DFT results

In experiments on CdSO4 (Pmn21), a = 6.558, b = 4.698, c = 4.719 Å (diffraction, on the paper's own axes). We ran vdW-DF2 on α-CdSO4 and found that its lattice parameter a is 6.702 Å, its length of lattice vector b is 4.842 Å and its unit cell dimension c is 4.884 Å.

Experiment gives GdAg2 (I4/mmm) a = 3.726 Å (C11 type). When GdAg2 (I4/mmm) is calculated with DFT-HSE06, the lattice parameter a is 3.780 Å and the unit cell dimension c is 9.339 Å.